Simulation summary

* Sc3Co2Ga (P4/mmm, no. 123), -2.4% uniaxial deformation along [001]: DFT-LDA electronic DOS in a window of about ±0.2 eV centered on the Fermi energy 0.622 states/eV per atom, DOS spin polarization near EF 8.87 %, maximum site-projected spin moment 0.362 Bohr magnetons
* Hf2PbC (P63/mmc): SevenNet-0 (machine-learned potential) softest optical mode frequency at q = 0 (negative if unstable) 30.43 cm^-1
* Al3BN2P2 (P-4m2, no. 115), under biaxial strain of +1.6% in the (001) plane: optB88-vdW softest optical mode frequency at q = 0 (negative if unstable) 180.1 cm^-1
* Tl2Ga2AlAs5 (I-4m2): HISS conduction-band effective mass 0.04 m_e
* NaGaO2 (I-42d, no. 122), under biaxial strain of -1% in the (100) plane: DFT (r2SCAN) strain energy per atom 1.115 meV/atom, ⟨σ∥⟩ (tension positive) -1.410 GPa
* BaSrCa2O2Te2 (P3m1, no. 156): DFT-LDA volume 28 A^3/atom
* ordered Ga0.5Al0.5Sb (R3m, no. 160), under biaxial strain of +1.2% in the (0001) plane: CAM-B3LYP calculated lowest direct bandgap 2.908 eV
* Rb2NaP (P6_3/mmc, no. 194): DFT-LDA elastic tensor component C33 26.73 GPa, elastic tensor component C44 11.19 GPa, νH 0.255, vL (polycrystal) 3.349 km/s, aggregate shear-wave velocity VS 1.922 km/s, θD^el 202.7 K
* Li2O (Pnma, no. 62), under biaxial strain of +1.2% in the (001) plane: r2SCAN+D3(BJ)-ATM softest optical mode frequency at q = 0 (negative if unstable) 166.2 cm^-1, average high-frequency dielectric constant 2.866, directionally averaged long-wavelength refractive index 1.693; vs lab value: unstrained Li2O (Fm-3m): electronic permittivity = 2.68 (infrared reflectivity), refractive index = 1.64 (at 590 nm)
* Ga2Se2Te (I4_1md, no. 109), biaxially strained by -4.5% in the (110) plane, cell otherwise fixed: PET-MAD-S 1.6 (machine-learned potential) strain energy per atom 24.60 meV/atom, ⟨σ∥⟩ (tension positive) -3.409 GPa
* V2MoRe (F-43m, no. 216): hybrid DFT (HSE06) electronic DOS in a window of about ±0.2 eV centered on the Fermi energy 0.362 states/eV per atom, avg. Fermi velocity vF 7.501 10⁵ m/s
* Bi2TlO4F (C2/m, no. 12): SevenNet-0 (machine-learned potential) volume 15 A^3/atom